First-principles data

- Ti$_{2}$Co$_{3}$NiAl$_{6}$ [I4mm], at p = 3 GPa: DFT (PBEsol) lowest q = 0 optical phonon frequency ν$_{opt}$ (minus sign if imaginary) 156.5 cm⁻¹
- Al2B3N4P [Imm2]: DFT (PBEsol) (remark: without LO-TO splitting) maximum zone-center phonon frequency (no LO-TO splitting) 1006 cm⁻¹
- La2PdSi3 [Pmm2], +2% biaxial strain in the (001) plane: r2SCAN meta-GGA average volume per atom 22.7 Å^3/atom
- cristobalite-type BAsO4 [I-4], +1.2% biaxial strain in the (110) plane: DFT (PBEsol) average volume per atom 11.8 Å^3/atom [observed: unstrained BAsO4 (I-4): volume 11.26 Å³/atom (diffraction)]
- gallium antimonide-I: PET-OMat-S (machine-learned potential) mean κ$_{lat}$ (T = 300 K) 25.27 W/(m·K), average lattice thermal conductivity of the isotopically pure crystal at 300 K 25.82 W/(m·K) [observed: thermal conductivity 0.33 W/(cm K), or 33 W/(m K) (zincblende)]
- ordered In$_{0.5}$Ga$_{0.5}$As [P3m1]: DFT (PBEsol) formation energy from the elements -0.22 eV per atom
- SnGeSeTe [P4mm]: WC formation energy from the elements -0.30 eV per atom
- Ba$_{2}$InO$_{3}$Br [P4/nmm]: r2SCAN+D3(BJ) static dielectric constant 18.8
- Ca$_{3}$PbF$_{8}$ [Pm$\bar{3}$m], +1.6% (001) biaxial strain, out-of-plane dimension fixed: DFT (PBEsol) lowest q = 0 optical phonon frequency ν$_{opt}$ (minus sign if imaginary) 73.00 cm⁻¹, average high-frequency dielectric constant 2.585, long-wavelength index of refraction (isotropic average) 1.608, birefringence Δn (n$_{e}$ − n$_{o}$) -0.006
- HfZr2Se6 [R-3]: PET-MAD-S 1.6 (machine-learned potential) (remark: doubtful: it includes the strain energy of another functional's geometry) formation energy from the elements -1.56 eV per atom
- SrPH [R3m]: DFT (PBEsol) second-order elastic constant C$_{13}$ 24.72 GPa, second-order elastic constant C$_{33}$ 63.26 GPa, second-order elastic constant C$_{44}$ 33.21 GPa, Hill-averaged Poisson ratio 0.247, longitudinal sound velocity v$_{l}$ (polycrystalline) 4.730 km/s, polycrystalline shear wave velocity 2.743 km/s
- Pt$_{2}$AgAu$_{5}$ [I4/mmm]: r2SCAN+rVV10 electronic density of states near the Fermi level (within about 0.4 eV) 0.400 states/eV per atom